Computed values

crystal & space group & experiment & functional & remark & result \\
\hline
L12 Pt3Ag & Pm-3m & - & DFT-r2SCAN & doubtful & density of states within about 0.2 eV of the Fermi level 0.875 states/eV per atom \\
fcc Ir & - & Ir (Fm-3m): product of resistivity and mean free path = 3.8 10⁻¹⁶ Ω m² (film, 295 K, by Fuchs' model, Fuchs-Sondheimer fit of resistivity against thickness) & DFT (LDA) & - & density of states within about 0.2 eV of the Fermi level 0.881 states/eV per atom; mean Fermi velocity 8.165 10⁵ m/s; Drude plasma energy (mean over directions) 10.95 eV; resistivity times mean free path, ρλ (mean over directions) 3.607 10⁻¹⁶ Ω m² \\